Computed values

We ran HSE06@PBE on Cd3ZnTe4 [P-43m] and found that its calculated bandgap is 1.60 eV.
We ran HSE06@PBE on YLuSi<sub>2</sub>O<sub>7</sub> [C2/m, monoclinic] (-1.5% (100) biaxial strain, out-of-plane dimension fixed) and found that its calculated min. direct gap is 6.825 eV.
When 2H-CuGaO2 [P63/mmc] (+3% biaxial strain in the (0001) plane) is calculated with r²SCAN+D3(BJ), the calculated bandgap is 1.21 eV. Measurements on unstrained CuGaO2 (phase not stated) find an optical gap of 3.6 eV (direct absorption edge, at F and L points).
We ran TPSS on the Ti-Re-Fe-Ni compound TiReFeNi [P4mm, tetragonal] and found that its DOS within ~0.2 eV of E<sub>F</sub> is 1.114 states/eV per atom, its average v<sub>F</sub> is 2.005 10⁵ m/s, its spin polarization near the Fermi level is 1.01 % and its largest on-site spin moment is 1.640 μB.
We ran SevenNet-l3i5 (machine-learned potential) on strontium zirconium titanium oxide (Sr<sub>2</sub>ZrTiO<sub>6</sub>) [Pmna, orthorhombic] and found that its volume per atom is 13.4 A^3/atom.
We ran SevenNet-l3i5 (machine-learned potential) on lanthanum lead tin oxide (La<sub>2</sub>PbSnO<sub>6</sub>) [R-3, rhombohedral] and found that its incompressibility is 89 GPa.
When zirconium nickel silicide (ZrNi<sub>6</sub>Si<sub>6</sub>) [P6/mmm, hexagonal] (under uniaxial strain of +1.5% in the [0001] direction, other dimensions fixed) is calculated with DFT-PBEsol, the DOS within ~0.4 eV of E<sub>F</sub> is 0.588 states/eV per atom, the energy difference ΔE with respect to the unstrained lattice is 3.817 meV per atom and the σ (uniaxial, tension positive) is 6.563 GPa.
We ran revTPSS on AgCrS2 [R3m] and found that its largest on-site spin moment is 2.889 μB. In experiments on it, the ordered moment is 2.66 μB (for Cr, at 1.5 K, by neutron diffraction, on a powder).
We ran DFT (r2SCAN) on InS [I4/mcm] and found that its ΔE<sub>f</sub> is -0.58 eV atom⁻¹. In experiments on InS (Pnnm), the formation enthalpy is -138.1 kJ/mol (298.15 K).
When Nb2TiRuO8 [P2/m] is calculated with SevenNet-l3i5 (machine-learned potential) (remark: without LO-TO splitting), the maximum zone-center phonon frequency (no LO-TO splitting) is 670 cm⁻¹.
When PbSi<sub>2</sub>Ge<sub>3</sub> [I-4m2, tetragonal] is calculated with AM05 (remark: without LO-TO splitting), the maximum zone-center phonon frequency (no LO-TO splitting) is 371 cm⁻¹.
When zirconium trichloride [P6<sub>3</sub>/mcm, hexagonal] is calculated with PBE+D3(BJ), the unit-cell parameter a is 6.331 angstrom, the c-axis lattice parameter is 6.007 angstrom, the mass per unit volume is 3.146 g/cm³, the mean NN distance is 2.544 angstrom, the smallest first-neighbour distance of chlorine is 2.544 angstrom and the distance from chlorine to the furthest atom in its first coordination sphere is 2.544 angstrom. Measurements on it find a = 6.36 Å (β-TiCl3 type, X-ray diffraction). Measurements on ZrCl3 (phase not stated) find a density of 3 g/cm³ (291 K).
We ran GFN1-xTB (tight binding) on W<sub>5</sub>S<sub>6</sub>Se<sub>4</sub> [Cm, monoclinic] and found that its directional harmonic mean hole mass ⟨1/m<sub>h</sub>*⟩⁻¹ is 0.638 m_0, its Hill-averaged shear modulus G<sub>H</sub> is 42.11 GPa, its E<sub>VRH</sub> is 102.5 GPa and its ν (Hill average) is 0.217.
We ran DFT (r2SCAN) on Au3Ga [Pm-3m] and found that its volume per atom is 17.2 A^3/atom.
We ran DFT-PBE on ruthenium monosilicide [P2<sub>1</sub>3, cubic] (same cell size and shape as CoSi) and found that its calculated min. direct gap is 0.280 eV.
When iron monoaluminide [Pm-3m, cubic] (-2% equibiaxial strain in (110)) is calculated with MACE-MPA-0 (machine-learned potential), the volume per atom is 11.3 A^3/atom. In experiments on unstrained FeAl (Pm-3m), the volume is 12.32 Å³/atom (diffraction).